Computed values

| formula | space group | system | theory | remark | result | measured |
|---|---|---|---|---|---|---|
| LuSi | Cmcm | - | r2SCAN | doubtful | average Fermi velocity 5.428 10⁵ m/s | - |
| chalcopyrite-type CuPN₂ | - | under uniaxial strain of +1.6% in the [001] direction | HSE06 | - | computed lowest direct bandgap 3.803 eV | - |
| Sc₂AlO | P6₃/mmc | - | LDA | - | formation energy from the elements -1.92 eV/atom | - |
| Ca2Ga2Al2Se7S | Pm | - | PBEsol | doubtful | mh* (harmonic average over directions) 1.087 m0 | - |
| SrAu₂InSn | Imm2 | - | PET-OMat-S (machine-learned potential) | - | formation energy from the elements -0.49 eV/atom | - |
| NaAlS₂ | P3̄m1 | - | PET-MAD-S 1.6 (machine-learned potential) | without LO-TO splitting | maximum zone-center phonon frequency (no LO-TO splitting) 456 cm^-1 | - |
| Hg2SnSiBi4 | I-4 | - | LDA | doubtful: it includes the strain energy of another functional's geometry | formation energy from the elements 0.20 eV/atom | - |
| WCu₂Al | P4mm | - | r2SCAN | - | electron-phonon resistivity at 300 K 15.4 micro-ohm cm | - |
| Zr₅Ru | Cmmm | - | r2SCAN | - | atomic volume 21.3 Å^3/atom | - |
| ordered NbAs₀.₂₅P₀.₇₅ | C2 | under biaxial strain of +0.75% in the (001) plane | r2SCAN | - | atomic volume 16.6 Å^3/atom | - |
| ordered Nb₂Te₀.₇₅S₀.₂₅ | I4mm | - | HSE06+D3(BJ) | - | atomic volume 18.9 Å^3/atom | - |
| ordered CuAl₀.₅Ga₀.₅Te₂ | I4̄ | - | r2SCAN | - | mh* (harmonic average over directions) 0.247 m0; maximum zone-centre phonon frequency ω_max of the modelled cell 303.3 cm^-1; excess enthalpy over a mechanical mixture of I4̄2d CuAlTe₂ and I4̄2d CuGaTe₂ 0.770 meV/atom | - |
| Mo₃S₂SeTe₃ | Cm | at 6 gigapascals | HSE06+D3(BJ) | - | computed VBM–CBM gap 0.80 eV | - |
| Ag₂HgSnS₃Se | Cm | - | PET-MAD-S 1.6 (machine-learned potential) | without LO-TO splitting | maximum zone-center phonon frequency (no LO-TO splitting) 321 cm^-1 | - |
| ordered W₀.₂₅Mo₀.₇₅C | Pmm2 | - | TM | - | formation energy from the elements -0.23 eV/atom | - |
| MgZn4O5 | R-3m | - | GW (G0W0 from r2SCAN) | - | computed lowest direct bandgap 3.333 eV | Zn0.8Mg0.2O (alloy, Fm-3m): smallest direct gap 4.73 eV (film, abstract says band gap) |
| ordered Cs₁.₅Na₀.₅Mo₀.₅W₀.₅O₄ | P3m1 | under biaxial strain of -1% in the (0001) plane | vdW-DF3-opt1 | - | atomic volume 19.4 Å^3/atom | - |
| BaHgSn | P6̄m2 | - | PBEsol | - | elastic stiffness constant C13 19.45 GPa; elastic stiffness constant C33 43.88 GPa; elastic stiffness constant C44 18.13 GPa; νH 0.263; longitudinal wave velocity of the polycrystalline aggregate 2.925 km/s; polycrystalline shear wave velocity 1.660 km/s | - |
| Ga6P2AsSb3 | P3m1 | +1.2% uniaxial strain along [0001] | PET-MAD-S 1.6 (machine-learned potential) | without LO-TO splitting | maximum zone-center phonon frequency (no LO-TO splitting) 349 cm^-1 | - |
| Hf2TaMo3 | Cmm2 | - | PBEsol | - | softest optical mode frequency at q = 0 (negative if unstable) 44.69 cm^-1; λep 1.002; 300 K electron mean free path 3.607 nm | - |
| AgCaAlTe₃ | P1 | - | HSE06 | - | computed VBM–CBM gap 1.92 eV | - |
| Fr2Cs2CuBr3 | Cmmm | - | LDA | - | computed VBM–CBM gap 2.06 eV | - |
| Y₃AuNiCuAl₃ | P6̄ | - | r2SCAN | - | near-Fermi-level density of states (DOS, window half-width ≈ 0.2 eV) 0.662 states/eV per atom | - |
| Ba₂CdC₃N₆ | C2/m | - | r2SCAN | doubtful | mh* (harmonic average over directions) 1.184 m0 | - |